At the HSE06 hybrid DFT level, Sc2SeS (R-3m) (remark: doubtful: it includes the strain energy of another functional's geometry) shows a heat of formation of -1.92 eV per atom.
According to DFT (PBEsol), CsLi2Au3Br6 (C2/m) has a heat of formation of -0.88 eV per atom.
At the DFT (PBEsol) level, RbKZnO2 (I4mm) shows a heat of formation of -1.32 eV per atom.
At the DFT (PBEsol) level, CaAuH3 (R3m) shows a heat of formation of -0.33 eV per atom.
At the rSCAN level, LiMgInO3 (Imm2) (remark: doubtful: it includes the strain energy of another functional's geometry) shows a heat of formation of -2.33 eV per atom.
According to r2SCAN meta-GGA, magnesium hexafluorostannate (MgSnF6) (P312) has a heat of formation of -3.15 eV per atom.
At the PET-OMat-S (machine-learned potential) level, Zr4AgGa (I422) shows a heat of formation of -0.21 eV per atom.
According to DFT (PBEsol), RbAgH3 (I4/mmm) has a heat of formation of -0.03 eV per atom.
According to AM05, IrAuCu2 (R3m) (remark: doubtful: it includes the strain energy of another functional's geometry) has a heat of formation of 0.15 eV per atom.
According to HSE06 hybrid DFT, YV2Ge2 (I4/mmm) has a heat of formation of -0.67 eV per atom.
According to optB88-vdW, La2IrTe (R-3m) has a heat of formation of -1.19 eV per atom.
Measurements on AuCu3 (Pm-3m) find a formation enthalpy of -28.45 kJ/mol (quoted from Orr). At the HSE06 hybrid DFT level, AuCu3 (Pmmm) (remark: doubtful: it includes the strain energy of another functional's geometry) shows a heat of formation of -0.04 eV per atom.